DFT results

When Al2 Fe3 Ga1 (P4/mmm, #123) (-3.6% biaxial strain in the (001) plane, other dimensions held) is calculated with DFT-PBEsol, the lowest Γ-point phonon frequency excluding acoustic modes (imaginary reported as negative) is 176.8 cm⁻¹.
When CsRb2At3 (P-3m1) (+0.5% biaxial strain in the (0001) plane) is calculated with DFT-r2SCAN, the lowest Γ-point phonon frequency excluding acoustic modes (imaginary reported as negative) is 29.85 cm⁻¹, the average high-frequency dielectric constant is 2.885, the mean long-wavelength refractive index is 1.698 and the birefringence n_∥ − n_⊥ relative to the optic axis is 0.002.
When Cs1 Te2 Y1 (P63/mmc, #194) is calculated with DFT-PBEsol, the lowest Γ-point phonon frequency excluding acoustic modes (imaginary reported as negative) is 29.69 cm⁻¹, the average high-frequency dielectric constant is 6.907, the mean κ_lat (T = 300 K) is 1.791 W/mK, the lattice contribution to the thermal conductivity normal to the c axis at 300 K is 1.991 W/mK, the phonon thermal conductivity along the c-axis at 300 K is 1.392 W/mK and the directionally averaged lattice thermal conductivity at 300 K without isotope scattering is 1.797 W/mK.
When Br1 Cl3 Sn1 (Pmn21, #31) is calculated with rVV10, the lowest Γ-point phonon frequency excluding acoustic modes (imaginary reported as negative) is 25.56 cm⁻¹.
When AlB2-type ZrB2 (+2.25% shear strain between [11-20] and [1-100]) is calculated with SOGGA, the lowest Γ-point phonon frequency excluding acoustic modes (imaginary reported as negative) is 460.0 cm⁻¹.
When Al1 Rb1 Si1 (P-6m2, #187) is calculated with PET-OMAD-S (machine-learned potential), the lowest Γ-point phonon frequency excluding acoustic modes (imaginary reported as negative) is 91.61 cm⁻¹, the mean κ_lat (T = 300 K) is 3.603 W/mK, the lattice contribution to the thermal conductivity normal to the c axis at 300 K is 4.997 W/mK, the phonon thermal conductivity along the c-axis at 300 K is 0.815 W/mK and the directionally averaged lattice thermal conductivity at 300 K without isotope scattering is 3.629 W/mK.
We ran GFN1-xTB (tight binding) on S2 Se2 W1 Zr1 (P3m1, #156) (+1.6% biaxial strain in the (0001) plane) (remark: doubtful: it relaxed to a cell whose proportions differ from the given one's by over 8%) and found that its lowest Γ-point phonon frequency excluding acoustic modes (imaginary reported as negative) is 19.37 cm⁻¹.
When Ge2 La1 Mg1 (P4/mmm, #123) (on the lattice of MgLaSn2) is calculated with DFT-HSE06, the lowest Γ-point phonon frequency excluding acoustic modes (imaginary reported as negative) is -61.42 cm⁻¹.
When Ag1 Y1 Zn4 (P6/mmm, #191) is calculated with DFT-HSE06, the lowest Γ-point phonon frequency excluding acoustic modes (imaginary reported as negative) is 68.73 cm⁻¹.
We ran DFT-PBEsol on Al3 As2 In1 Sb2 (Cm, #8) and found that its lowest Γ-point phonon frequency excluding acoustic modes (imaginary reported as negative) is 34.98 cm⁻¹.
When Bi1 Cs2 La1 Se4 (P2/m, #10) is calculated with PET-OMat-S (machine-learned potential), the lowest Γ-point phonon frequency excluding acoustic modes (imaginary reported as negative) is 26.05 cm⁻¹.
We ran DFT-r2SCAN on Pt1 Ta1 (P4/nmm, #129) (+3% biaxial strain in the (100) plane) and found that its lowest Γ-point phonon frequency excluding acoustic modes (imaginary reported as negative) is 103.8 cm⁻¹.
We ran DFT-r2SCAN on Ca1 N4 Sr1 Ti2 (P4mm, #99) and found that its lowest Γ-point phonon frequency excluding acoustic modes (imaginary reported as negative) is 118.5 cm⁻¹, its mean κ_lat (T = 300 K) is 5.661 W/mK, its lattice contribution to the thermal conductivity normal to the c axis at 300 K is 6.297 W/mK, its phonon thermal conductivity along the c-axis at 300 K is 4.388 W/mK and its directionally averaged lattice thermal conductivity at 300 K without isotope scattering is 5.697 W/mK.
We ran DFT-r2SCAN on Ca1 Cu2 S1 Se3 Sn1 (Cm, #8) and found that its lowest Γ-point phonon frequency excluding acoustic modes (imaginary reported as negative) is 44.13 cm⁻¹.
When MgBe2SeS2 (Cc) (+2.4% uniaxial strain along [001]) is calculated with DFT-r2SCAN, the lowest Γ-point phonon frequency excluding acoustic modes (imaginary reported as negative) is 96.11 cm⁻¹.
When MoPt2-type VPt2 (Immm) (-2.25% biaxial strain in the (010) plane, other dimensions held) is calculated with HSEsol, the lowest Γ-point phonon frequency excluding acoustic modes (imaginary reported as negative) is 123.9 cm⁻¹.
When Ir2C (Pnnm) is calculated with MACE-MPA-0 (machine-learned potential), the lowest Γ-point phonon frequency excluding acoustic modes (imaginary reported as negative) is -48.02 cm⁻¹.
We ran DFT-r2SCAN on Al2O3 (Cmc21) and found that its lowest Γ-point phonon frequency excluding acoustic modes (imaginary reported as negative) is 166.4 cm⁻¹, its mean κ_lat (T = 300 K) is 33.31 W/mK and its directionally averaged lattice thermal conductivity at 300 K without isotope scattering is 33.37 W/mK. When Al2O3 (R-3c) is measured, the thermal conductivity is 29 W/(m K) (density 3800 kg/m3).
We ran DFT-PBEsol on AlB3P4 (R3m) and found that its lowest Γ-point phonon frequency excluding acoustic modes (imaginary reported as negative) is 97.11 cm⁻¹.
When Al6TeO12 (R-3) is calculated with SevenNet-l3i5 (machine-learned potential), the lowest Γ-point phonon frequency excluding acoustic modes (imaginary reported as negative) is 213.6 cm⁻¹.
When Ag1 F6 K1 (R-3m, #166) (at 3 GPa) is calculated with DFT (LDA), the lowest Γ-point phonon frequency excluding acoustic modes (imaginary reported as negative) is -76.63 cm⁻¹, the average high-frequency dielectric constant is 3.693 and the mean long-wavelength refractive index is 1.922.
We ran DFT-PBEsol on SrMgCu2Si2 (P-3m1) and found that its lowest Γ-point phonon frequency excluding acoustic modes (imaginary reported as negative) is 101.8 cm⁻¹.
We ran DFT-r2SCAN on Ge3 Si1 (P3m1, #156) and found that its lowest Γ-point phonon frequency excluding acoustic modes (imaginary reported as negative) is 55.33 cm⁻¹, its mean κ_lat (T = 300 K) is 40.90 W/mK, its lattice contribution to the thermal conductivity normal to the c axis at 300 K is 46.66 W/mK, its phonon thermal conductivity along the c-axis at 300 K is 29.37 W/mK and its directionally averaged lattice thermal conductivity at 300 K without isotope scattering is 45.75 W/mK.
We ran DFT-PBEsol on Ge (P21/m, #11) and found that its lowest Γ-point phonon frequency excluding acoustic modes (imaginary reported as negative) is 42.67 cm⁻¹, its mean κ_lat (T = 300 K) is 16.48 W/mK and its directionally averaged lattice thermal conductivity at 300 K without isotope scattering is 17.49 W/mK. Experimentally, Ge (Fd-3m) has a thermal conductivity of 60 W/(m K) (300 K, handbook value).